Benchmark for C7H6O2S5 (P21)

### Volume
| source | value | notes |
|---|---|---|
| r2SCAN+rVV10 | 12.53 Å³/atom | calculated |
| experiment | 13.07 Å³/atom | 293 K, diffraction |